Calculated properties

In experiments on Ca10Pt7Ge3 (P63/mcm), the volume is 23.32 Å³/atom (293 K, diffraction). At the r²SCAN level, Ca10Pt7Ge3 (space group P6_3/mcm, no. 193) shows a volume per atom of 23.4 Å³/atom. According to r²SCAN+rVV10, Ba2Eu2Sb2O (space group I4/mmm) has a volume per atom of 31.5 Å³/atom.